Simulation summary

* Ca₄ZnO₅ (I4/m, No. 87): DFT (PBE) a-axis lattice constant 7.476 Å, c 4.785 Å
* Mg₄ZnS₅ (C2/m, No. 12): DFT (PBE) a-axis lattice constant 12.19 Å, b 3.679 Å, c 9.006 Å, density 3.048 g cm⁻³, ⟨d_NN⟩ 2.587 Å, cell angle beta (conventional cell) 119.4 °
* KHgSb (P6̄m2, No. 187), indium atom occupying a mercury lattice site, 1 in 8: DFT (PBE) a-axis lattice constant 4.914 Å, c 5.384 Å, mean dopant–neighbour distance over the 3 closest atoms 2.845 Å, atomic volume change ΔΩ/Ω_0 1.181 %
* WC-type MoN (P-6m2): DFT (PBEsol) a-axis lattice constant 2.843 Å, c 2.824 Å, density 9.239 g cm⁻³, ⟨d_NN⟩ 2.165 Å, smallest interatomic separation 2.165 Å; vs lab value: a = 2.87, c = 2.81 Å (Bh); MoN (hexagonal): density = 9.18 g/cm³ (theoretical (full) density)
* stannite Cu₂ZnGeSe₄ (I4̄2m, No. 121), lead atom occupying a copper lattice site, 12.5% Pb: r2SCAN meta-GGA a-axis lattice constant 5.668 Å, c 11.45 Å, mean dopant–neighbour distance over the 4 closest atoms 2.853 Å, atomic volume change ΔΩ/Ω_0 5.521 %
* InGaS₂ (R3m, No. 160), silicon atom occupying a gallium lattice site, 1 in 7: PBE+D3(BJ) a-axis lattice constant 3.731 Å, c 23.61 Å, mean dopant–neighbour distance over the 4 closest atoms 2.311 Å, atomic volume change ΔΩ/Ω_0 -0.078 %
* MgIn2Se4 (R-3m), Ag substituting for Mg, 1 in 4: rev-vdW-DF2 a-axis lattice constant 4.096 Å, c 39.95 Å, mean dopant–neighbour distance over the 6 closest atoms 2.745 Å, atomic volume change ΔΩ/Ω_0 0.134 %
* Sn₄GeC₃ (P4̄3m, No. 215), gallium atom occupying a tin lattice site, 12.5% Ga: DFT (PBE) a-axis lattice constant 5.327 Å, mean dopant–neighbour distance over the 4 closest atoms 2.214 Å, atomic volume change ΔΩ/Ω_0 -3.008 %
* Co3S4 (Fd-3m): r2SCAN meta-GGA a-axis lattice constant 9.255 Å, density 5.112 g cm⁻³, ⟨d_NN⟩ 2.157 Å, mean interatomic distance between cobalt and its 4 nearest neighbouring atoms 2.206 Å; vs lab value: a = 9.401 Å (linnaeite, spinel type, 298 K, X-ray diffraction), density = 4.8 g/cm³ (linnaeite)
* TaMoCN (P6̄m2, No. 187): r2SCAN meta-GGA a-axis lattice constant 2.942 Å, c 11.48 Å
* Pt₂SSe₃ (Pm, No. 6), antimony atom occupying a platinum lattice site (next to 2 S and 4 Se), 1 in 8: rev-vdW-DF2 a-axis lattice constant 5.094 Å, b 3.749 Å, c 6.489 Å, mean dopant–neighbour distance over the 6 closest atoms 2.698 Å, atomic volume change ΔΩ/Ω_0 3.356 %
* NbSiC₂ (R3m, No. 160), gallium atom occupying a silicon lattice site, 1 in 7: DFT (PBEsol) a-axis lattice constant 3.212 Å, c 16.50 Å, mean dopant–neighbour distance over the 4 closest atoms 2.073 Å, atomic volume change ΔΩ/Ω_0 1.230 %
* orthorhombic NiGe (Pnma): DFT (PBEsol) a-axis lattice constant 5.316 Å, b 3.438 Å, c 5.730 Å, density 8.330 g cm⁻³, ⟨d_NN⟩ 2.322 Å, smallest interatomic separation 2.322 Å; vs lab value: a = 5.381, b = 3.428, c = 5.811 Å (on the paper's own axes)
* ZnSnO₃ (C2/m, No. 12), bismuth atom occupying a tin lattice site, 1 in 6: DFT (PBEsol) a-axis lattice constant 11.12 Å, b 3.264 Å, c 8.069 Å, mean dopant–neighbour distance over the 6 closest atoms 2.225 Å, atomic volume change ΔΩ/Ω_0 0.909 %
* Sb₄Se₃Te₃ (Pm, No. 6): r2SCAN+D3(BJ) a-axis lattice constant 7.213 Å, b 4.152 Å, c 10.27 Å, density 6.144 g cm⁻³, ⟨d_NN⟩ 2.845 Å, cell angle beta (conventional cell) 103.4 °
* Sn2S3Se (P2/m), Bi substituting for Se, 1 in 4: PBE+D3(BJ) a-axis lattice constant 6.437 Å, b 3.689 Å, c 11.94 Å, mean dopant–neighbour distance over the 3 closest atoms 3.044 Å, atomic volume change ΔΩ/Ω_0 1.540 %